First-principles data

Formula, Symmetry, Theory, Remark, Result, experiment
CaLu₂Se₄, C2/m, HSEsol, -, volume 27.0 Å³/atom, -
LuIr₅, F4̄3m, PBE, -, density 18.89 g/cm³; energy above competing phases 368 meV/atom; cohesive energy 6.84 eV/atom; states at Fermi level 1.50 per eV per atom, -
RbCd₂Zn₂Sb₃, P6₃/mmc, r2SCAN+rVV10, -, volume 29.7 Å³/atom, -
Cs₃Fe₂Cl₉, C2/m, r2SCAN+U+rVV10, -, density 3.56 g/cm³, -
MgAuAs, P6₃mc, r2SCAN, -, density 8.41 g/cm³; energy above competing phases 103 meV/atom; cohesive energy 3.05 eV/atom; states at Fermi level 0.13 per eV per atom, -
Sr₉FeO₁₀, R3̄m, r2SCAN+U, the magnetic order is undecided, net moment 0.20 μB/atom, -
Ti₃Ni₄Sb₄, I4̄2m, r2SCAN, -, net moment 0.00 μB/atom, -
γ-FeO(OH), Cmc2₁, r2SCAN+U, -, volume 9.3 Å³/atom, volume = 9.32 Å³/atom (diffraction)
FeInI4Br, P1, r2SCAN+U+rVV10, -, density 4.48 g/cm³; energy above competing phases 98 meV/atom, -
Nb5S8, R3m, PBE, -, density 4.96 g/cm³; energy above competing phases 19 meV/atom; cohesive energy 5.71 eV/atom; states at Fermi level 0.47 per eV per atom, -
BaInI₂Cl, P6̄m2, r2SCANh, -, theoretical band gap 3.52 eV, -
PaNH2, Fm-3m, r2SCAN, -, density 11.77 g/cm³; cohesive energy 4.54 eV/atom; states at Fermi level 0.23 per eV per atom, -
Li₄BN₂(N₃), P4/mmm, r2SCAN+rVV10, -, energy of formation -0.63 eV/atom, -
Mn₄Co₄BP₃, Pmn2₁, r2SCAN, -, net moment 1.18 μB/atom, -
Pr₂Co₃Si₅, Ibam, PBE, -, energy of formation -0.69 eV/atom, -
Fe₅Cl₁₂, P2/m, r2SCAN+U+rVV10, -, net moment 0.00 μB/atom, -